First-principles data

crystal & space group & case & functional & remark & result & lab value \\
\hline
MgCuCaSi2 & #119 & - & PET-MAD-S 1.6 (machine-learned potential) & - & frequency of the lowest Γ-point optical mode (negative values denote imaginary frequencies) 122.1 cm^-1 & - \\
AlNi2Nb & #123 & on the lattice of NbPd2Al & r²SCAN & - & mean NN distance 2.670 Å; average distance from the Ni site to its 13 nearest neighbors 2.819 Å & - \\
Cs2AgBr & P4/mmm & - & SevenNet-l3i5 (machine-learned potential) & - & elastic stiffness coefficient c44 4.41 GPa; Voigt-Reuss-Hill Poisson ratio ν_VRH 0.290; longitudinal acoustic velocity (polycrystalline average) 2.214 km/s; S-wave velocity of the polycrystalline material 1.204 km/s; θD^el 113.3 K & - \\
In2ZnHf & #123 & - & HSE & - & cell volume per atom 19.9 Å3/atom & - \\
Hg4BeTe5 & #82 & - & PET-OMat-S (machine-learned potential) & - & cell volume per atom 33.4 Å3/atom & - \\
GaNiRhZr & #216 & - & GGA-PBEsol & - & bulk modulus 183 GPa & - \\
CaSrNBr & #186 & - & GGA-PBEsol & - & electron effective mass m* 0.70 mₑ & - \\
MgSe & P42/mnm & - & GAM & - & cell volume per atom 28.7 Å3/atom & - \\
Fe2LaSi & #166 & - & HISS & - & electronic DOS in a window of about ±0.2 eV centered on the Fermi energy 0.506 states/eV per atom; electron spin polarization in an energy window around EF -27.64 %; maximum site-projected spin moment 2.890 Bohr magnetons & - \\
MgB2Se4 & #87 & - & LDA & - & formation energy -0.35 eV per atom & - \\
SnPbGe3Si3 & Pm & -1% biaxial strain in the (001) plane & GGA-PBEsol & - & frequency of the lowest Γ-point optical mode (negative values denote imaginary frequencies) 36.53 cm^-1 & - \\
MnZr3O & #221 & - & HSE & - & electronic DOS in a window of about ±0.2 eV centered on the Fermi energy 0.510 states/eV per atom; electron spin polarization in an energy window around EF -30.78 %; G_VRH 65.33 GPa; polycrystalline Young's modulus (Hill) 169.2 GPa; elastic stiffness coefficient c11 223.6 GPa; elastic stiffness coefficient c12 94.35 GPa & - \\
Y2NiCuC & P4/mmm & - & r²SCAN & - & ρλ along the c-axis 7.758 10⁻¹⁶ Ω m² & - \\
KZn4P2As & P4/mmm & - & r2SCAN+rVV10 & - & electron effective mass m* 0.22 mₑ & - \\
Ag3NbS2TeSe & Cm & - & SevenNet-0 (machine-learned potential) & - & cell volume per atom 29.9 Å3/atom & - \\
AgTiSc & #129 & - & r²SCAN & - & ρλ along the c-axis 23.61 10⁻¹⁶ Ω m² & - \\
AlPd2Mg2 & #71 & - & HSE & - & bulk modulus 87 GPa & - \\
V2TiZrN4 & #47 & - & SevenNet-l3i5 (machine-learned potential) & - & cell volume per atom 10.1 Å3/atom & - \\
PbCdSn2Se4 & P2/m & - & PET-MAD-S 1.6 (machine-learned potential) & without LO-TO splitting & top zone-centre optical mode 148 cm^-1 & - \\
AlGa2Mo & #139 & - & r²SCAN & - & calculated Eg 0.00 eV & - \\
LuY3B4 & #8 & +1.6% biaxial strain in the (001) plane & MS-B86bl & doubtful: the cell isn't fully relaxed & cell volume per atom 18.4 Å3/atom & - \\
ZrSn2S4Se2 & Cm & +1.5% biaxial strain in the (010) plane, other dimensions held & r2SCAN+D3(BJ) & - & frequency of the lowest Γ-point optical mode (negative values denote imaginary frequencies) 41.04 cm^-1 & - \\
ordered RhSn1.5Si0.5 & #42 & - & GGA-PBEsol & - & electronic DOS in a window of about ±0.2 eV centered on the Fermi energy 0.385 states/eV per atom; G_VRH 55.08 GPa; polycrystalline Young's modulus (Hill) 145.8 GPa; Voigt-Reuss-Hill Poisson ratio ν_VRH 0.324; longitudinal acoustic velocity (polycrystalline average) 4.830 km/s; S-wave velocity of the polycrystalline material 2.467 km/s & - \\
GaPtBa2 & #160 & - & SevenNet-l3i5 (machine-learned potential) & - & formation energy -0.78 eV per atom & - \\
L12 Ir3Nb & - & +2% uniaxial strain along [110] & GGA-PBEsol & without LO-TO splitting & top zone-centre optical mode 175 cm^-1 & - \\
Al2Ga3P4Sb & R3m & - & SevenNet-l3i5 (machine-learned potential) & - & cell volume per atom 22.4 Å3/atom & - \\
InAg3 & #194 & - & PET-MAD-S 1.6 (machine-learned potential) & - & cell volume per atom 18.3 Å3/atom & InAg3 (Pm-3m): volume 17.79 Å³/atom (diffraction) \\
SiSe2 & #164 & - & r2SCAN+rVV10 & - & cell volume per atom 21.7 Å3/atom & SiSe2 (Ibam): volume 28.28 Å³/atom (diffraction) \\
MgRh2CuB & P4/mmm & on the lattice of MgRh2PtB & HSE & - & calculated Eg 0.00 eV & - \\
SnNi2Ta2 & #65 & on the lattice of Zr2Ni2Sn & GGA-PBEsol & without LO-TO splitting & top zone-centre optical mode 269 cm^-1 & - \\
TiNb2AlC2 & P3m1 & - & TM & doubtful: it includes the strain energy of another functional's geometry & formation energy -0.74 eV per atom & - \\
CuKF2 & #166 & - & PBEsol+U & - & cell volume per atom 20.6 Å3/atom & - \\